DFT results

With r2SCAN, quasi-harmonic to first order, we obtain for monoclinic neodymium niobate a r2SCAN-calculated average linear thermal expansivity at T = 300 K of 15.7 ppm/K, a r²SCAN mean coefficient of linear thermal expansion (CLTE) between 300 and 1000 K of 16.8 ppm/K, an average Grüneisen parameter at 300 K (r2SCAN) of 2.02 and a r2SCAN thermal pressure coefficient at 300 K of 4.77 MPa/K. In the lab, it shows a linear thermal expansion coefficient of 10.3 10⁻⁶/K (fergusonite, dilatometry). With r2SCAN, of the electrons alone, at long wavelengths, we obtain for lutetium carbodiimide [C2/m] an index of refraction (n) of 1.898 and a birefringence of 0.629. Calculations on Ga₃S₄ [Pnnm] with r2SCAN yield a density of 3.58 g/cm3, a formation energy with respect to competing phases of 27 meV/atom and a cohesive energy per atom of 3.68 eV per atom. Calculations on K₂AuSb [Cmcm] with r2SCAN+rVV10 yield a computed E_P at the smallest direct gap of 0.38 eV and a computed blueshift of the optical absorption onset from the electronic band gap of 0.42 eV. Calculations on Na2AlSi [P4/nmm] with PBEsol yield a 300 K nanowire resistivity for a square cross section 8 nm on a side of 35.0 μΩ cm. With PBEsol, we obtain for LiMg₄In [Amm2] a 300 K nanowire resistivity for a square cross section 8 nm on a side of 16.5 μΩ cm. With r2SCAN+rVV10, we obtain for Hg₃O [C2/m] (spin polarization neglected) a formation energy per atom of -0.2 eV per atom. With r2SCAN, we obtain for PtInAl [P4/nmm] a density of 9.59 g/cm3, a formation energy with respect to competing phases of 29 meV/atom, a cohesive energy per atom of 4.67 eV per atom and a total DOS at the Fermi energy of 0.35 per eV per atom. With r2SCAN, we obtain for Li₂ThN₂ [P-3] a net magnetization of 0.0 μ_B/atom. Calculations on YPt₂In₇ [I4/mmm] with r2SCAN, from the optical spectrum yield a conduction-electron plasma energy of 5.27 eV. With r2SCAN+rVV10, we obtain for magnesium bromide chloride [P3m1] a net magnetization of 0.0 μ_B/atom. With anisotropic Eliashberg theory in PBEsol, we obtain for ZrTc2 [Fd-3m] a T_c (aniso. Eliashberg) of 19.6 K. Measurements on ZrTc2 (C14, P63/mmc) find a superconducting temperature of 7.6 K. Calculations on Ho₃SbO₃ [C2/m] (temperature: 300) with r2SCAN yield a κ_ph ∥ c (300 K, BTE, r2SCAN) of 1.79 W/mK. Calculations on Cs₃Au₃Sb₂ [R-3m] (temperature: 600, carriers: holes, doping: 19) with phonons at Γ and the response to a field (r2SCAN+rVV10) yield a static relative permittivity supplied to AMSET of 13.2 and an effective polar-mode energy E_po of 7 meV. Calculations on NbHSeS [P6₃mc] with HSE06 yield a computed smallest valence-to-conduction band separation at the same k-point of 2.65 eV. Calculations on magnesium metastannate [R3c] with r2SCAN+rVV10 yield a mean atomic volume of 11 A^3/atom. Calculations on ScNb3Ru4 [R-3m] with r2SCAN yield a formation energy per atom of -0.4 eV per atom. Calculations on NaSn2As2 [R-3m] with linear response in PBEsol yield a λ of 0.72. With HSE06, we obtain for germanium monosulfide [Imm2] a computed band gap E_g of 1.3 eV. In the lab, GeS (orthorhombic layered, Pnma) shows a band gap of 1.69 eV (80 K, optical absorption). With HSE06, we obtain for La2MgGeO6 [R-3] a mean atomic volume of 12 A^3/atom. Calculations on lithium peroxide [P-62m] with r2SCAN (remark: without LO-TO splitting) yield a highest optical phonon frequency at Γ of 895 cm⁻¹. In experiments on Li2O2 (P63/mmc), the highest zone-centre phonon is 790 cm⁻¹ (powder, Raman). With a learned potential, harmonic, on a structure that the potential relaxed and DFT didn't, we obtain for Mo2TcB2 [P4/mbm] a lowest Γ-point optical phonon frequency from a machine-learned potential (negative if imaginary) of 145 cm⁻¹, a highest Γ-point phonon frequency without LO-TO splitting (machine-learning potential) of 596 cm⁻¹, a lowest phonon frequency at cell-doubling wavevectors from a machine-learning potential (negative if imaginary) of -34 cm⁻¹, a largest imaginary phonon frequency from a machine-learning potential (given as negative, 0 if none) of -34 cm⁻¹ and a highest phonon wavenumber calculated with a machine-learning force field of 615 cm⁻¹. With r2SCAN, we obtain for InCr₃Se₆ [R-3] a net magnetization of 0.9 μ_B/atom. With r2SCAN, at 300 K with vibrations, we obtain for CaHSeI [Ima2] a V(300 K) from r2SCAN with phonon contributions of 30.90 A^3/atom.